First-principles data

compound & space group & system & experiment & functional & remark & result \\
\hline
In₂Ga₂S₃Se & Cm & - & - & optB88-vdW & - & directionally averaged hole effective mass (harmonic mean) 0.304 m₀ \\
Zr₂VN₃ & Amm2 & - & - & AM05 & - & theoretical bandgap energy 0.0 eV \\
MgTiZn & P4/nmm & lattice fixed to that of MgHfZn & - & PBEsol+DMFT & - & maximum long-time d-shell magnetic moment in the paramagnetic phase 0.284 μB; largest instantaneous d-shell magnetic moment 1.740 μB; mass enhancement m*/m 1.239 \\
Cd3PFI2 & Pm & - & - & AM05 & - & E_f -0.7 eV atom⁻¹ \\
NaRbSeO4 & I-4 & - & - & HSE06 & - & atomic volume 22 A^3/atom \\
ditantalum pentoxide & Cmmm & applied [100]–[010] shear of +5.4% & - & HSE06+BSE & doubtful: the reference from which the result counts may be unsound & binding energy of the lowest zero-momentum exciton 0.660 eV \\
Pt3SSe2Te3 & P3m1 & - & - & r2SCAN+rVV10 & - & atomic volume 23 A^3/atom \\
TaVPt₂ & Fmmm & - & - & PBEsol & - & atomic volume 15 A^3/atom \\
TaNb₅Ir₂ & I4/mmm & - & - & PBEsol & without LO-TO splitting & highest optical phonon frequency at Γ 236 1/cm \\
SrPbSn2O6 & Imm2 & - & - & PBEsol & - & polycrystalline shear wave velocity 2.923 km/s; Debye temperature from elastic constants 410.0 K \\
Ba₂AuCu & R3m & -2.4% uniaxial strain parallel to [11̄00] & - & PET-OMAD-S (machine-learned potential) & without LO-TO splitting & highest optical phonon frequency at Γ 156 1/cm \\
B₂BrI₅ & Pm & - & - & PBEsol+D3(BJ) & - & electron band mass 1.19 m₀ \\
Pt3Cd & Pm-3m & - & - & PBEsol & - & unscreened plasma energy averaged over polarisation directions 6.320 eV; directionally averaged resistivity–mean free path product 6.670 10⁻¹⁶ Ω m² \\
AgZn2AlS4 & I-42m & - & - & r2SCAN & - & wavenumber of the lowest-lying optical phonon at the Brillouin zone centre (negative if imaginary) 58.34 1/cm; relative permittivity εr (electronic contribution, averaged over directions) 5.407; directionally averaged long-wavelength refractive index 2.325; double refraction (ne − no) -0.031 \\
GeSi₅ & P3m1 & biaxially strained by -2.25% in the (0001) plane & - & GFN1-xTB (tight binding) & - & strain energy 13.12 meV atom⁻¹; average in-plane normal stress (+ tensile, − compressive) -4.308 GPa \\
BaSrIn₂O₆ & Fm3̄m & - & - & HSE06 & - & polycrystalline shear wave velocity 2.876 km/s; Debye temperature from elastic constants 393.5 K \\
AgCNS & Pnnm & biaxially strained by -0.75% in the (001) plane & AgCNS (C2/c): band gap = 3.4 eV (powder, nanostructure, diffuse reflectance) & HSE06 & - & theoretical bandgap energy 3.4 eV \\
copper monoxide & P4₂/mmc & biaxially strained by +4.5% in the (100) plane & - & HSE06 & - & theoretical bandgap energy 0.0 eV \\
Y₃LuCo₄ & Cm & - & - & r2SCAN+SOC & - & density of states within about 0.2 eV of the Fermi energy 0.933 states/eV per atom \\
Pb₂GeSi & I2₁2₁2₁ & - & - & vdW-DF-C09 & - & theoretical bandgap energy 0.0 eV \\
Al₅PAsSb₃ & R3m & - & - & r2SCAN & - & unit-cell edge length a 4.197 Å; c lattice constant 51.57 Å; mass density 3.839 g/cm³; average nearest-neighbor distance ⟨dNN⟩ 2.519 Å \\
RbAuO₂ & C2/m & - & - & HSE06+BSE & - & median optical transition energy E_med 6.752 eV \\
B₄P₂BiSb & P4̄m2 & - & - & PBEsol & - & E_f 0.2 eV atom⁻¹ \\
K2PtSe2 & Immm & - & - & TASK & - & theoretical direct band gap 2.182 eV \\